Comparing methods with experiment: volume

Pr2SnS5 (Pbam)
- calculated, DFT-r2SCAN: 22.41 Å³/atom
- calculated, DFT-PBE: 22.6 Å³/atom
- measured: 21.63 Å³/atom (293 K, diffraction)

C16H12N8PdPtS4 (C2/m)
- calculated, r²SCAN+rVV10: 13.57 Å³/atom
- measured: 14.33 Å³/atom (298 K, diffraction)

CsMnPO3F3 (P21)
- calculated, r²SCAN+U: 15.84 Å³/atom
- measured: 15.68 Å³/atom (100 K, diffraction)

dimorphite (As4S3) (Pnma)
- calculated, optB88-vdW: 26.78 Å³/atom
- calculated, DFT-r2SCAN: 29.19 Å³/atom
- calculated, rVV10: 26.29 Å³/atom
- calculated, vdW-DF3-opt2: 25.78 Å³/atom
- calculated, LAK: 29.56 Å³/atom
- calculated, DFT-PBE: 34.54 Å³/atom
- calculated, DFT-PBEsol: 25.65 Å³/atom
- calculated, DFT (LDA): 23.34 Å³/atom
- measured: 26.08 Å³/atom (diffraction)
- measured: 26.28 Å³/atom (diffraction)

Na3Fe(NH3)(CN)5·7H2O (P-1)
- calculated, r²SCAN+rVV10: 9.61 Å³/atom
- measured: 10.20 Å³/atom (diffraction)

KBOF2 (P21/c)
- calculated, r²SCAN+rVV10: 12.83 Å³/atom
- calculated, DFT-r2SCAN: 13.21 Å³/atom
- measured: 13.36 Å³/atom (296 K, diffraction)

NpOs2 (Fd-3m)
- calculated, DFT-PBEsol: 17.17 Å³/atom
- calculated, DFT (LDA): 16.83 Å³/atom
- calculated, DFT-HSE06: 17.92 Å³/atom
- calculated, DFT-PBE: 17.83 Å³/atom
- calculated, MACE-MPA-0 (machine-learned potential): 17.74 Å³/atom
- calculated, DFT-r2SCAN: 17.96 Å³/atom
- measured: 17.78 Å³/atom (diffraction)

NaGa3Te5 (R32)
- calculated, r²SCAN+rVV10: 30.57 Å³/atom
- measured: 30.28 Å³/atom (diffraction)

LaNiIn4 (Cmcm)
- calculated, DFT-r2SCAN: 22.98 Å³/atom
- calculated, DFT-PBE: 23.48 Å³/atom
- calculated, r²SCAN+rVV10: 22.61 Å³/atom
- measured: 22.78 Å³/atom (diffraction)

PrCuGa3 (I4mm)
- calculated, DFT-r2SCAN: 18.59 Å³/atom
- calculated, r²SCAN+rVV10: 18.35 Å³/atom
- measured: 18.58 Å³/atom (293 K, diffraction)

C6H6ONBr (P21)
- calculated, rVV10: 10.44 Å³/atom
- calculated, SevenNet-l3i5+D3(BJ) (machine-learned potential): 10.37 Å³/atom
- calculated, r²SCAN+rVV10: 10.32 Å³/atom
- calculated, r²SCAN+D3(BJ): 10.48 Å³/atom
- calculated, HSE06+D3(BJ): 10.75 Å³/atom
- measured: 11.13 Å³/atom (293 K, diffraction)

BaS2 (C2/c)
- calculated, DFT (LDA): 27.5 Å³/atom
- calculated, PET-MAD-S 1.6 (machine-learned potential): 29.8 Å³/atom
- calculated, WC: 28.57 Å³/atom
- calculated, DFT-PBEsol: 28.24 Å³/atom
- calculated, DFT-r2SCAN: 29.8 Å³/atom
- calculated, RPBE: 31.81 Å³/atom
- calculated, PBE+D3: 29.43 Å³/atom
- calculated, DFT-HSE06: 29.71 Å³/atom
- measured: 29.04 Å³/atom (diffraction)